{"compound": "Mg2ZnO3", "space_group": "P63/mmc", "method": "r²SCAN+rVV10", "calculated bandgap [eV]": 2.69}
{"compound": "vacancy-ordered double perovskite PbCs₂Cl₆", "system": "pressurized to 6 GPa", "method": "DFT (LDA)", "calculated bandgap [eV]": 0.58}
{"compound": "tetragonal NbFeBa₂O₆", "space_group": "P4/mmm, no. 123", "method": "HSEsol", "remark": "not the ground state", "calculated bandgap [eV]": 0.00}
{"compound": "monoclinic AlInCu₂O₄", "space_group": "C2/m, no. 12", "method": "HSEsol", "calculated bandgap [eV]": 2.36}
{"compound": "ScCu2InO4", "space_group": "C2/m", "system": "+3% biaxial strain in the (010) plane, other dimensions held", "method": "PBE0", "calculated bandgap [eV]": 2.96}
{"compound": "monoclinic Sn₃HfO₈", "space_group": "Cm, no. 8", "method": "PBE+U", "calculated bandgap [eV]": 2.01}
{"compound": "tetragonal Li₂AuF₃", "space_group": "I4/mmm, no. 139", "method": "DFT-PBE", "calculated bandgap [eV]": 0.00}
{"compound": "SnSSe", "system": "sheet, -1.2% biaxial strain in its plane", "method": "DFT-HSE06", "calculated bandgap [eV]": 1.63}
{"compound": "rhombohedral LaRbS₂", "space_group": "R3̄m, no. 166", "system": "[0001] axis strained uniaxially by -1.6%", "method": "DFT-r2SCAN", "calculated bandgap [eV]": 2.90, "measured": "LaRbS2 (R-3m): optical gap 3.84 eV (at room temperature, from photoluminescence excitation spectra, on an Eu-doped single crystal)"}
{"compound": "B4 MgS", "system": "-1.6% (0001) biaxial strain", "method": "GW (G₀W₀@PBE)", "calculated bandgap [eV]": 5.26}
{"compound": "tetragonal RuHfSr₂O₆", "space_group": "I4/m, no. 87", "method": "DFT-HSE06", "calculated bandgap [eV]": 0.00}
{"compound": "monoclinic Au₃RbS₂", "space_group": "C2/m, no. 12", "method": "PBE+D3(BJ)", "calculated bandgap [eV]": 1.34}
{"compound": "monoclinic Sn₂Cu₃Ag₃", "space_group": "Pm, no. 6", "system": "[001] axis strained uniaxially by +0.8%", "method": "PBEsol+D3", "calculated bandgap [eV]": 0.00}
{"compound": "hexagonal MoZrNb₂Ta₂N₆", "space_group": "P6̄, no. 174", "system": "lattice fixed to that of Ta₂Nb₂VMoN₆", "method": "DFT-PBEsol", "calculated bandgap [eV]": 0.00}
{"compound": "monoclinic WSnO₅", "space_group": "Pm, no. 6", "system": "+1% (001) biaxial strain", "method": "DFT-PBE", "calculated bandgap [eV]": 0.27}
{"compound": "rhombohedral ordered Al₁.₅Ga₀.₅O₃", "space_group": "R3̄, no. 148", "system": "+1% (0001) biaxial strain", "method": "HSE06@PBE", "calculated bandgap [eV]": 6.42, "measured": "Al1.5Ga0.5O3 (alloy, R-3c): band gap 7.88 eV (film, XPS energy-loss onset)"}